With the Bethe-Salpeter equation (on r2SCAN's bands), we obtain for tetragonal zircon bismuth vanadate an Eb^BSE (lowest singlet exciton) of 0.425 eV, an energy of the first bright exciton relative to the lowest singlet exciton of 0.000 meV, a total oscillator strength per unit volume of the lowest-energy bright exciton of 2.34 per nm³, an oscillator strength f of the lowest-energy bright exciton, maximized over light polarization of 7.0 per nm³ and an exciton singlet–triplet splitting of 91.4 meV.
Calculations on GeSiO4 (I-4) with hybrid DFT (HSE06) yield a net spin moment of 0.00 μ_B/atom.
With r2SCAN+rVV10, we obtain for RhAsS (P213) a calculated Eg (direct) of 1.77 eV.
Calculations on TlSmO2 (R-3m) with DFT (r2SCAN) yield a high-frequency dielectric constant ε∞ (r2SCAN) of 6.04.
Calculations on silver oxalate (C2/m) with r2SCAN+D4 yield an average volume per atom of 11.8 Å³/atom. When AgCO2 (P21/c) is measured, the volume is 12.44 Å³/atom (300 K, diffraction).
With r2SCAN+rVV10, we obtain for InCrTe3 (R3c) a formation energy from the elements of -0.35 eV atom⁻¹.
Calculations on CaTaN2 (Fd-3m) (wavelength: 555, thickness: 200) with PBEsol, for the best-conducting or the mean polarisation yield a first plasmon energy Ep (best-conducting or mean polarisation) of 2.04 eV.
With r2SCAN+rVV10, we obtain for Zn2GeSiSb4 (I-4) a frequency of the lowest Γ-point optical mode of 55 cm⁻¹ and a max. Gamma-point phonon frequency (incl. LO/TO splitting) of 338 cm⁻¹.